{"compound": "monoclinic Ga2InP3", "space_group": "P2, monoclinic", "system": "Ga_P^{0} (next to 2 Ga and 2 In), 24-atom simulation cell", "method": "DFT-LDA", "theoretical gap between filled and empty levels [eV]": 0.000}
{"compound": "tetragonal Mo2RhTi2", "space_group": "I4/mmm, tetragonal", "system": "(110) facet, 8.8 Å thick film", "method": "r²SCAN+SOC", "work function [eV]": 4.41}
{"compound": "TaW2Mo", "space_group": "Imm2", "system": "(010) surface, 9.0 Å film", "method": "r2SCAN meta-GGA", "surface energy [J/m²]": 3.20}
{"compound": "cubic Cl6Cs2Th", "space_group": "Fm-3m, cubic", "method": "r2SCAN meta-GGA", "energy of formation [eV per atom]": -2.49, "experiment": "Cl6Cs2Th (P-3m1): formation enthalpy = -2128 kJ/mol (298 K, solution calorimetry in hydrochloric acid)"}
{"compound": "monoclinic Ba2P2Sc", "space_group": "C2/c, monoclinic", "system": "N_i^{0}, vs. pure elements, 30 atoms/cell", "method": "HSE06 hybrid DFT", "remark": "doubtful: it includes the strain energy of another functional's geometry", "defect formation energy [eV]": -0.99}
{"compound": "tetragonal Co4Fe3Ni", "space_group": "P-4m2, tetragonal", "method": "SevenNet-l3i5 (machine-learned potential)", "volume [Å³ per atom]": 10.9}
{"compound": "rhombohedral Al25P27Te2", "space_group": "R3m, rhombohedral", "system": "dopants on mutually distant sites", "method": "DFT (PBEsol)", "remark": "doubtful", "interaction energy of the pair (negative for attraction) [eV]": -0.017}
{"compound": "tetragonal PtS4Y5", "space_group": "I4/mmm, tetragonal", "system": "(100) facet, 7.8 Å thick film", "method": "HSEsol", "theoretical band gap [eV]": 0.00}
{"compound": "hexagonal Cu3MgZn2", "space_group": "P63/mmc, hexagonal", "system": "(10-10) facet, 7.2 Å thick film", "method": "optPBE-vdW", "remark": "doubtful: it includes the strain energy of another functional's geometry", "surface energy [J/m²]": 1.34}
{"compound": "tetragonal AuBa2InO4", "space_group": "P4/mmm, tetragonal", "system": "Hg_Au, 1 out of 4", "method": "mBJ", "theoretical widest gap near the Fermi level [eV]": 1.278, "theoretical gap between filled and empty levels [eV]": 0.548}
{"compound": "La2SnO", "system": "(001) film, about 9 Å thick (on the ordered crystal's own axes), with Pr for the outermost La", "method": "DFT (PBEsol)", "mean distance to the nearest neighbour [Å]": 2.558, "height between the outermost atoms [Å]": 6.025, "distance from a replaced site to the nearest atom of the rest of the film [Å]": 2.195}
{"compound": "rhombohedral CrF6Sr", "space_group": "R-3m, rhombohedral", "system": "(11-20) facet, 3.6 Å thick film", "method": "vdW-DF2", "ionization potential [eV]": 7.28}
{"compound": "monoclinic C3Cd2HgN6", "space_group": "C2/m, monoclinic", "method": "HSE06 hybrid DFT", "remark": "doubtful: the cell and its end members may not have kept one structure", "energy of mixing from CdCN2 and HgCN2 in the R-3m structure [meV/atom]": -0.228}
{"compound": "trigonal HfNSc", "space_group": "P3m1, trigonal", "method": "r2SCAN meta-GGA", "volume [Å³ per atom]": 15.8}
{"compound": "orthorhombic STi3", "space_group": "Cmcm, orthorhombic", "system": "(110) facet, 9.4 Å thick film", "method": "r2SCAN meta-GGA", "work function [eV]": 3.29}
{"compound": "Ir2Si", "space_group": "Fm-3m", "system": "As substituting for Si, 1 in 8", "method": "LDA (VWN)", "density of states within about 0.4 eV of the Fermi level [states/eV per atom]": 0.765}